Computed values

LiAcTh2N4 (Cmcm, No. 63) by r2SCAN meta-GGA -> E_g (r2SCAN, no SOC) 0.87 eV
niobium oxytribromide (NbOBr3) (P-42_1m, No. 113) by r2SCAN meta-GGA -> E_g (r2SCAN, no SOC) 2.24 eV
C34H30N4O12 (P-1, No. 2) by r2SCAN meta-GGA -> E_g (r2SCAN, no SOC) 1.84 eV
PSe (C2/m, No. 12) by r2SCAN meta-GGA -> E_g (r2SCAN, no SOC) 0.87 eV
Cs2LiRh3F12 (R-3m, No. 166) by r2SCAN meta-GGA -> E_g (r2SCAN, no SOC) 1.62 eV
NH4BPO4F (P2_13, No. 198) by r2SCAN meta-GGA -> E_g (r2SCAN, no SOC) 6.62 eV
Si(NH3)2F4·2NH3 (Cmce, No. 64) by r2SCAN meta-GGA -> E_g (r2SCAN, no SOC) 5.76 eV
copper(I) tetrabromoaluminate (CuAlBr4) (P-42c, No. 112) by r2SCAN meta-GGA -> E_g (r2SCAN, no SOC) 2.76 eV [experiment: optical gap = 4.39 eV (powder, diffuse reflectance onset)]
KGaH2 (Cmcm, No. 63) by r2SCAN meta-GGA -> E_g (r2SCAN, no SOC) 1.46 eV
Rb3Y3HfSe8 (R-3m, No. 166) by r2SCAN meta-GGA -> E_g (r2SCAN, no SOC) 1.90 eV
K2Y(CO3)(PO4) (P21/m) by r2SCAN meta-GGA -> E_g (r2SCAN, no SOC) 5.14 eV
C4H10N8O8 (P21/c) by r2SCAN meta-GGA -> E_g (r2SCAN, no SOC) 3.66 eV
RbTlGa2Br8 (R-3, No. 148) by r2SCAN meta-GGA -> E_g (r2SCAN, no SOC) 3.77 eV
BaZnH4 (I4_1/amd, No. 141) by r2SCAN meta-GGA -> E_g (r2SCAN, no SOC) 2.36 eV
C9H8N2S (P4_3, No. 78) by r2SCAN meta-GGA -> E_g (r2SCAN, no SOC) 2.85 eV
Ag3SbS4 (I-42m, No. 121) by r2SCAN meta-GGA -> E_g (r2SCAN, no SOC) 0.50 eV
C2H6K3O8P (P-1) by r2SCAN meta-GGA -> E_g (r2SCAN, no SOC) 5.51 eV
K3Sc(BO3)2 (P-3m1) by r2SCAN meta-GGA -> E_g (r2SCAN, no SOC) 3.38 eV
Sr6ScAl(BO3)6 (R-3) by r2SCAN meta-GGA -> E_g (r2SCAN, no SOC) 5.38 eV
NbSeI3 (C2/c) by r2SCAN meta-GGA -> E_g (r2SCAN, no SOC) 0.89 eV
K3La2YSe6 (C2/m, No. 12) by r2SCAN meta-GGA -> E_g (r2SCAN, no SOC) 2.53 eV
zinc orthotellurate (Zn3TeO6) (C2/c, No. 15) by r2SCAN meta-GGA -> E_g (r2SCAN, no SOC) 1.97 eV
Li7H5O (Cmcm) by r2SCAN meta-GGA -> E_g (r2SCAN, no SOC) 4.20 eV
Rb2CaThS4 (P2/m) by r2SCAN meta-GGA -> E_g (r2SCAN, no SOC) 2.69 eV